Simulation summary

Hg2AsI in R-3m by PET-MAD-S 1.6 (machine-learned potential) -> wavenumber of the lowest-lying optical phonon at the Brillouin zone centre (negative if imaginary) -37.46 1/cm
C2MoSi in R3m by TPSS (remark: doubtful: it includes the strain energy of another functional's geometry) -> E_f 0.24 eV/atom
TiGeO4 in Pnc2 by SevenNet-0 (machine-learned potential) -> atomic volume 10.0 Å^3/atom
Ag2CoRu in Fm-3m by PBE -> atomic volume 15.4 Å^3/atom
MnP-type FeP, +2% equibiaxial strain in (010) by WC (remark: doubtful) -> density of states within about 0.2 eV of the Fermi energy 0.206 states/eV per atom
purple plague (Al2Au) by WC -> atomic volume 18.1 Å^3/atom [measured: volume 18.00 Å³/atom (diffraction)]
NbS4W in R3m, at 1.5 GPa by PBE+D3(BJ) -> atomic volume 17.3 Å^3/atom
CuPtTe2 in P4/mmm by PBEsol -> atomic volume 20.6 Å^3/atom
BGaP2 in P3m1 by GLLB-SC -> hole eff. mass (directional harmonic avg.) 0.335 mₑ
MgCd in P3m1, +4.5% biaxial strain in the (0001) plane by PBE -> atomic volume 23.5 Å^3/atom [measured: unstrained MgCd (Pmma): volume 21.31 Å³/atom (diffraction)]
Cu2O in Pn-3m, +1.2% biaxial strain in the (001) plane by PBEsol+D3(BJ) -> hole eff. mass (directional harmonic avg.) 0.352 mₑ, total energy per atom referenced to zero strain 0.058 meV/atom, average in-plane stress (tensile positive) -0.054 GPa [measured: unstrained Cu2O (Pn-3m): hole mass 0.58 m_e (cyclotron resonance)]
θ-Al2O3, +3% [010]/[100] shear strain by PET-OMAD-S (machine-learned potential) -> total energy per atom referenced to zero strain 3.201 meV/atom, shear stress 3.688 GPa